At the r²SCAN level, LaPdAuSn (space group P-6m2) shows a free-carrier plasma frequency of 3.86 eV, a r.m.s. Fermi speed of 5.13 ×10⁵ m/s, a product of resistivity and mean free path of 18.8 ×10⁻¹⁶ Ω m², a minimum plasma frequency of 2.45 eV, a highest plasma frequency ω<sub>p</sub> in any direction of 4.39 eV and a ρ<sub>0λ</sub> along the best axis of 15.0 ×10⁻¹⁶ Ω m².

According to r2SCAN+U, Na<sub>4</sub>GaCr<sub>3</sub>O<sub>8</sub> (space group #166) has a VB1–VB2 splitting in the spin channel of the VBM of 0.04 eV.

According to r²SCAN, Mg<sub>6</sub>RhIr (space group #25) has a L* of 82, a redness (a*) of -2, a b* value of 6 and a C* of 6.

According to r2SCAN+rVV10, BiPtTe (space group Pmn21) has a 450 nm reflectance of 55 %, a 550 nm reflectance of 52 %, a 633 nm reflectance of 55 % and a 650 nm reflectance of 55 %.

According to r2SCAN shifted to the HSE06 gap, NaGdGeO4 (space group Pnma) has a n<sub>∞</sub> of 1.74, a clamped-ion dielectric permittivity ε(∞) of 3.05, an index of refraction at 589 nm of 1.77, a long-wavelength refractive-index anisotropy of 0.029, a birefringence value (Δn) at λ = 589 nm of 0.031 and an Abbe number of 48.

According to r2SCAN+SOC, KTlCr<sub>2</sub>O<sub>8</sub> (space group #147) has a spin splitting of the valence band of 0.00 meV, a linear spin-splitting coefficient for holes of 0.00 eV Å, a conduction-band spin splitting Δ<sub>c</sub> of 0.00 meV and a k-linear conduction-band spin-splitting coefficient of 0.00 eV Å.

According to r2SCAN+rVV10, ordered InSb<sub>0.5</sub>P<sub>0.5</sub> (space group #8) has an effective mass of electrons along the crystallographic b axis of 0.031 m_0, an electron effective mass along an axis tilted 25 degrees from [101] of 0.047 m_0 and an electron effective mass along an axis tilted 10 degrees from [10−1] of 0.048 m_0.

At the r²SCAN level, Fe<sub>5</sub>Co<sub>4</sub>Ge (space group #12) shows an atomic volume of 11.5 Å^3/atom.

At the r2SCAN+rVV10 level, CaIn<sub>5</sub>Bi<sub>2</sub> (space group #55) shows a D(E<sub>F</sub>) of 0.33 per eV per atom.

At the r²SCAN level, the 99Ru Mössbauer spectrum of Sr<sub>2</sub>InRuO<sub>6</sub> (space group #14) shows an isomeric shift of ruthenium referred to Ru metal of 0.04 mm/s and an e²qQ for Ru of 0.03 mm/s.

According to r²SCAN, La<sub>2</sub>Ir<sub>3</sub>Ge<sub>5</sub> (space group #72) has a shortest Ir–Ge bond length of 2.44 angstrom and a shortest La–Ge bond length of 3.05 angstrom.

According to r²SCAN, Cu<sub>3</sub>SF<sub>2</sub> (space group #44) has a volume-normalized absorption cross section of a small nanosphere in water (400–700 nm) of 18 μm²/μm³ and a volume-normalized absorption cross section of a small nanosphere in water (700–1350 nm) of 8.8 μm²/μm³.

According to r2SCAN+rVV10 shifted to the HSE06 gap, PtSO<sub>4</sub> (space group #72) has a n<sub>∞</sub> of 1.93, a clamped-ion dielectric permittivity ε(∞) of 3.72, an index of refraction at 589 nm of 1.96, a long-wavelength refractive-index anisotropy of 0.176, a birefringence value (Δn) at λ = 589 nm of 0.196 and an Abbe number of 37.

At the r2SCAN+rVV10 level, KNaPuSe<sub>3</sub> (space group #11) shows a Pu local moment of 4.19 μ_B.

At the r²SCAN level, CsCmMo<sub>2</sub>O<sub>8</sub> (space group #49) shows an atomic volume of 16.8 Å^3/atom.

At the r²SCAN level, HoCuPb (space group #194) shows an incompressibility of 78 GPa.

According to r2SCAN+U, Ba<sub>3</sub>CoMn<sub>2</sub>O<sub>9</sub> (space group #12) has an a-axis electron effective mass of 8.1 m_0 and an effective mass of electrons along the crystallographic b axis of 8.3 m_0.

According to r2SCAN+rVV10, Rb<sub>2</sub>KHg<sub>2</sub>Cl<sub>7</sub> (space group #139) has a calculated smallest direct gap including spin–orbit coupling (SOC) of 2.16 eV.

According to r²SCAN, Y3PtIn3Si2 (space group P-62m) has an atomic volume of 21.7 Å^3/atom.

According to r²SCAN, Cu<sub>2</sub>Cr<sub>3</sub>SbS<sub>8</sub> (space group #166) has a net magnetization of 0.00 μB per atom.

At the r²SCAN level, Nb<sub>4</sub>SnC<sub>2</sub>N (space group #187) shows a free-carrier plasma frequency of 4.95 eV, a r.m.s. Fermi speed of 5.92 ×10⁵ m/s, a product of resistivity and mean free path of 12.3 ×10⁻¹⁶ Ω m², a minimum plasma frequency of 2.88 eV, a highest plasma frequency ω<sub>p</sub> in any direction of 5.71 eV and a ρ<sub>0λ</sub> along the best axis of 9.47 ×10⁻¹⁶ Ω m².

According to r2SCAN+rVV10, Ga<sub>2</sub>Te<sub>2</sub>S (space group #44) has a m*<sub>h</sub>,a of 0.29 m_0, a hole mass parallel to the c-axis of 0.84 m_0 and a m<sub>h</sub>* along b of 3.4 m_0.

At the r²SCAN level, Sr2SnO4 (space group Pbam) shows a dE_g/dP of 43.8 meV/GPa, a calculated ∂E<sub>g</sub>/∂(ln V) of -5.08 eV, a calculated rate of change of the minimum vertical gap with the natural logarithm of volume of -4.99 eV and a bulk modulus (K) of 116 GPa. Experimentally, Sr2SnO4 (I4/mmm) has a bulk modulus of 122 GPa (powder, synchrotron XRD in a diamond anvil cell).

At the r2SCAN+rVV10 level, orthorhombic PdS2 (space group Pbca) shows an average Bader volume of Pd of 17.6 Å3 and an average Bader volume of S of 19.8 Å3.

According to r²SCAN, BaAg3Sn (space group Imma) has a bare Drude plasma energy of 3.81 eV, a minimum unscreened ħω_p over polarizations of 3.26 eV, a lowest plasmon excitation energy of 9.01 eV, a localised surface plasmon Q factor (−ε<sub>1</sub>/ε<sub>2</sub>) for 633 nm light of 0.45, a solar absorptance of an opaque sample of 40 % and a light transmittance τ<sub>v</sub> of a 10 nm layer of 36 %.

According to r²SCAN, SrY<sub>3</sub>Co (space group #221) has an ε<sub>1</sub> at 633 nm of -4.0 and an ε<sub>2</sub> at 633 nm of 18.

According to r²SCAN, C15 PrMg<sub>2</sub> has an electric field gradient V<sub>zz</sub> at Pr of 0.00 ×10²¹ V/m², an electric field gradient V<sub>zz</sub> at Mg of 0.74 ×10²¹ V/m², an asymmetry parameter of the electric field gradient at Mg of 0.00, a Mg quadrupolar coupling constant C<sub>Q</sub> (absolute value) of 3.55 MHz and a highest pure quadrupole resonance frequency of magnesium of 1.07 MHz.

At the r2SCAN+rVV10 level, ordered Sn<sub>0.75</sub>Ge<sub>0.25</sub>Br<sub>2</sub> (space group #166) shows an electric field gradient V<sub>zz</sub> at Sn of 2.29 ×10²¹ V/m², an asymmetry parameter of the electric field gradient at Sn of 0.10, an electric field gradient V<sub>zz</sub> at Ge of 0.56 ×10²¹ V/m², an asymmetry parameter of the electric field gradient at Ge of 0.00, a Ge quadrupolar coupling constant C<sub>Q</sub> (absolute value) of 2.65 MHz and a highest pure quadrupole resonance frequency of germanium of 0.441 MHz.

At the r²SCAN level, Y3Ag2Al9 (space group Immm) shows a shortest Ag–Al bond length of 2.58 angstrom, a distance between nearest aluminum atoms of 2.58 angstrom and a shortest Y–Al bond length of 3.12 angstrom.

According to r²SCAN, YV6Ge6 (space group P6/mmm) has an ε<sub>1</sub> at 633 nm of 3.7 and an ε<sub>2</sub> at 633 nm of 17.

According to r2SCAN+U, La3MgTi4O12 (space group P1) has a shear modulus μ of 74.2 GPa, an elastic modulus of 194 GPa, a Poisson's coefficient ν of 0.31, a density of 5.68 g/cc, a bulk modulus (K) of 167 GPa and an A<sub>U</sub> of 0.22.

According to r²SCAN, SrMg<sub>2</sub>Au<sub>2</sub>Zn<sub>2</sub> (space group #166) has an ε<sub>1</sub> at 633 nm of -12 and an ε<sub>2</sub> at 633 nm of 7.3.